Calculations on a Nb-for-Ti substitution (Nb_Ti) (site 1 of 2) in ScTi3N4 (R-3m, rhombohedral) (doped with 8.33% niobium) with GGA-PBE yield a DOS near EF (about ±0.4 eV) of 0.370 states/eV per atom. With r²SCAN, we obtain for AlGa4AsSb4 (Cm) an average electron effective mass of 0.04 mₑ. With AM05, we obtain for ScVMnCo(110) (P4mm, tetragonal) (thickness t = 6.2 Å) (remark: doubtful) a DOS near EF (about ±0.2 eV) of 1.260 states/eV per atom. With PBE+D3(BJ), we obtain for an ultrathin sheet of CdI2-type PtSe2 (N = 2 layers) a cleavage energy Ecl of 0.72 J m-2. Calculations on a slab cut parallel to the (111) plane of Ni3Fe (t ≈ 8 Å, outermost Ni atoms replaced with Pd) with AM05 yield a max. atomic spin moment ms of 3.029 Bohr magnetons. With r²SCAN, we obtain for wurtzite CdSe(10-10) (P6_3mc, hexagonal) (thickness t = 3.8 Å) a γ_surf of 0.29 J m-2. Calculations on 2H-TaS2 with GGA-PBEsol yield a computed Eg of 0.00 eV. Calculations on β-tin-type InSb(100) (I-4m2, tetragonal) (thickness t = 17.4 Å) with DFT-LDA yield a γ_surf of 0.56 J m-2. With DFT-LDA, we obtain for the (100) surface of theta-Al2O3 (C2/m) (11.4 Å film) a CBM depth below vacuum of 2.69 eV. Experiment gives Al2O3 (amorphous) an electron affinity of 3 eV. Calculations on In2SeS(100) (Pmn2_1, orthorhombic) (thickness t = 8.1 Å) with HSE06@PBE yield an IP of 5.79 eV. With PW91, we obtain for the (11-20) surface of HfZr (P-6m2) (7.9 Å film) a workfunction of 3.14 eV. Calculations on a Ba-for-Y substitution (Ba_Y) in YScIn2N4 (R3m, rhombohedral) (1 in every 4 substituted) with GGA-PBE yield a total spin moment per cell of 0.968 Bohr magnetons and a max. atomic spin moment ms of 0.117 Bohr magnetons. Calculations on Na2S (Fm-3m, cubic) with HSE06@PBE yield a computed Eg of 3.70 eV. With EAM (force field), we obtain for B2 CoAl(110) (Pm-3m, cubic) (thickness t = 10.0 Å) a γ_surf of 2.84 J m-2. Calculations on SnPtS2Se2 (P2/m, monoclinic) with DFT-LDA (remark: doubtful: the gap is so narrow that the bands may be inverted) yield a mh* (harmonic average over directions) of 0.238 mₑ. With GGA-PBE, we obtain for a S-for-N substitution (S_N) (site 2 of 4) in alpha-Si3N4 (P31c, trigonal) (1 in every 16 substituted) a unit cell dimension a of 8.035 angstrom, a lattice parameter c of 5.651 angstrom, an average nearest-neighbor distance at the 3-coordinate dopant site of 2.095 angstrom and a change in cell volume per atom of 4.692 %. With SevenNet-l3i5 (machine-learned potential), we obtain for SrSi2(110) (I4_1/amd, tetragonal) (thickness t = 6.1 Å) a γ_surf of 0.49 J m-2. Calculations on a slab cut parallel to the (0001) plane of Co (t ≈ 8 Å, outermost Co atoms replaced with Cu) with RPBE yield a DOS near EF (about ±0.2 eV) of 0.505 states/eV per atom, a near-EF spin polarization of -32.83 % and a max. atomic spin moment ms of 1.567 Bohr magnetons. Calculations on K2PdBr4 (P4/mmm) with PBE0@PBE (remark: doubtful) yield a computed max. energy gap near EF of 3.317 eV. Experiment gives K2PdBr4 (P4/mmm) an optical gap of 1.82 eV (single crystal, 8 K, optical absorption). With GGA-PBE, we obtain for the (100) surface of ScTaO4 (Cmmm) (13.4 Å film) a CBM depth below vacuum of 5.76 eV. Calculations on an ultrathin sheet of HfSnPt2S8 with r²SCAN yield a mean nearest-neighbour (NN) spacing of 2.429 angstrom, a geometric thickness (center to center of the outermost atoms) of 2.863 angstrom, a unit cell dimension a of 7.210 angstrom, a unit-cell edge length b of 12.25 angstrom, an average distance from Hf to its 6 nearest neighbors of 2.553 angstrom and an average distance from Sn to its 6 nearest neighbors of 2.553 angstrom. Calculations on a Sc-for-Y substitution (Sc_Y) in elpasolite Rb2NaYF6 (1 in every 4 substituted) with GGA-PBE yield a substitution energy of 0.20 eV. Calculations on Ca2Si(111) (Fm-3m, cubic) (thickness t = 4.1 Å) with PET-OMAD-S (machine-learned potential) yield a γ_surf of 0.49 J m-2. With vdW-DF-C09, we obtain for a sheet of BP (P63/mmc) (2 layers) a computed Eg^dir of 0.334 eV. In experiments on BP (F-43m), the smallest direct gap is 4.25 eV (film, photo- and electroreflectance).